DFT results

1. CaScLi2Ga2 (P-3m1, no. 164), (0001) in-plane biaxial strain of +4.5%, no out-of-plane cell relaxation: DFT-HSE06 theoretical band gap 0.00 eV
2. TaNiSi (F-43m, no. 216), (001) in-plane biaxial strain of +2%, no out-of-plane cell relaxation: MACE-MPA-0 (machine-learned potential) (remark: without LO-TO splitting) top optical phonon 289 cm-1
3. Ti6W3Ni2Pd (Immm): DFT-r2SCAN mean distance from Pd to its 8 nearest neighbours 2.710 Å
4. W2MoSi2C5 (P3m1, no. 156): SevenNet-l3i5 (machine-learned potential) volume 11.7 Å³/atom
5. SrAlLaIn (P4mm, no. 99): DFT-PBEsol (remark: without LO-TO splitting) top optical phonon 187 cm-1
6. ZrRh2Zn (Fm-3m, no. 225), keeping the TiRh2Zn lattice: DFT-r2SCAN mean distance to the nearest neighbour 2.618 Å, mean distance from the Zr site to its 8 nearest neighbours 2.618 Å
7. Mg2SiTeSe3 (Cm): SevenNet-0 (machine-learned potential) shear modulus (Hill average) 9.92 GPa, Young's modulus (Hill average) 26.41 GPa, highest zone-centre vibration of the computed cell 403.8 cm⁻¹, energy of mixing from Mg2SiSe4 and Mg2SiTe4 in the I-42m structure 0.304 meV/atom, Poisson's ratio (Hill average) 0.332, longitudinal speed of sound in a polycrystal 3.297 km/s
8. Sr2SH2 (P-3m1): SCAN+rVV10 mean electron mass 0.60 m_e
9. ZrCoBi (F-43m): RS-DDH theoretical band gap 1.24 eV
10. Ag7Sn (Fm-3m, no. 225): SevenNet-0 (machine-learned potential) lowest optical phonon at the zone centre (negative if imaginary) 55.39 cm⁻¹
11. TaNi3 (Fmmm): WC density of states within about 0.4 eV of the Fermi level 0.451 states/eV per atom
12. Sn3NO4F3 (R3, no. 146): SevenNet-l3i5 (machine-learned potential) shear modulus (Hill average) 2.99 GPa, Young's modulus (Hill average) 8.16 GPa, elastic constant C11 12.46 GPa, elastic constant C12 10.53 GPa, elastic constant C13 3.01 GPa, elastic constant C33 34.92 GPa
13. Ge8SnSi (Cm, no. 8): SOGGA (remark: doubtful: it includes the strain energy of another functional's geometry) energy of formation 0.03 eV/atom
14. IrAg7 (Fm-3m, no. 225): PET-OMat-S (machine-learned potential) bulk modulus 115 GPa
15. Sc2In3Ga3N8 (P3m1, no. 156): DFT-PBEsol (remark: doubtful) mean electronic relative permittivity 7.454, mean lattice thermal conductivity at 300 K 37.61 W/(m K), lattice thermal conductivity across the c axis at 300 K 49.08 W/(m K), lattice thermal conductivity along the c axis at 300 K 14.68 W/(m K), mean lattice thermal conductivity at 300 K with a single isotope of each element 38.75 W/(m K), long-wavelength refractive index (mean over directions) 2.730
16. Be2Cd2SeTe3 (Amm2, no. 38): DFT-r2SCAN lowest optical phonon at the zone centre (negative if imaginary) 37.59 cm⁻¹, mean lattice thermal conductivity at 300 K 6.308 W/(m K), mean lattice thermal conductivity at 300 K with a single isotope of each element 6.508 W/(m K)
17. Co5Ga (Cmmm, no. 65): MACE-MPA-0 (machine-learned potential) (remark: without LO-TO splitting) top optical phonon 233 cm-1
18. HgCd3O4 (Pmmm): PET-OMat-S (machine-learned potential) volume 14.0 Å³/atom
19. tetragonal silicon disulfide (I-42d, no. 122): DFT-r2SCAN (remark: without LO-TO splitting) top optical phonon 546 cm-1; vs measured: SiS2 (bulk chain structure of edge-sharing tetrahedra, Ibam): highest zone-centre phonon = 630 cm⁻¹ (Raman)
20. pyrite-type SiN2, +1% [111] uniaxial strain: DFT-HSE06 theoretical band gap 6.56 eV
21. VNO2F6 (Cmmm, no. 65): r²SCAN+D3(BJ) (remark: doubtful) mean electron mass 8.68 m_e
22. Cd2TeS (P-4m2, no. 115): DFT-r2SCAN volume 30.0 Å³/atom
23. In2S2Te (I41md, no. 109): DFT-r2SCAN lowest optical phonon at the zone centre (negative if imaginary) 35.14 cm⁻¹, mean lattice thermal conductivity at 300 K 1.865 W/(m K), lattice thermal conductivity across the c axis at 300 K 1.838 W/(m K), lattice thermal conductivity along the c axis at 300 K 1.919 W/(m K), mean lattice thermal conductivity at 300 K with a single isotope of each element 1.875 W/(m K)
24. barium metatantalate (P-31m, no. 162), +1.5% (11-20) biaxial strain: DFT-r2SCAN volume 15.9 Å³/atom
25. InGaAlVAs4 (Pm, no. 6): DFT-r2SCAN lattice constant a 7.029 Å, lattice constant b 4.102 Å, lattice constant c 7.134 Å, density 4.791 g/cm³, mean distance to the nearest neighbour 2.481 Å, β of the conventional cell 108.7 °
26. ScAlN2 (P-4m2, no. 115), at a pressure of 3 GPa: DFT-PBEsol lowest optical phonon at the zone centre (negative if imaginary) 267.9 cm⁻¹, mean lattice thermal conductivity at 300 K 85.68 W/(m K), lattice thermal conductivity across the c axis at 300 K 100.5 W/(m K), lattice thermal conductivity along the c axis at 300 K 56.00 W/(m K), mean lattice thermal conductivity at 300 K with a single isotope of each element 85.75 W/(m K)
27. Al2GaSb3 (R3): DFT-r2SCAN (remark: doubtful) mean electronic relative permittivity 11.31, long-wavelength refractive index (mean over directions) 3.363
28. zircon-type hafnium silicate, -1% (100) biaxial strain: OFR2 volume 10.5 Å³/atom; vs measured: unstrained HfSiO4 (I41/amd): volume = 10.73 Å³/atom (diffraction)
29. CaHfSb (P4/nmm): DFT-PBEsol elastic constant C33 116.2 GPa, elastic constant C44 35.33 GPa, Drude plasma energy (mean over directions) 2.893 eV, Drude plasma energy (in the basal plane) 3.480 eV, Drude plasma energy (along c) 0.941 eV, resistivity times mean free path, ρλ (mean over directions) 29.74 10⁻¹⁶ Ω m²
30. Mg2TiGeO6 (R3, no. 146): DFT-PBEsol birefringence (extraordinary less ordinary index) -0.219
31. IrPd2Al4 (Cmmm, no. 65): DFT-r2SCAN electron-phonon coupling constant λ 0.285, electrons' mean free path at 300 K 14.67 nm
32. Mg4PtCu (I422, no. 97): BLYP lowest optical phonon at the zone centre (negative if imaginary) 104.8 cm⁻¹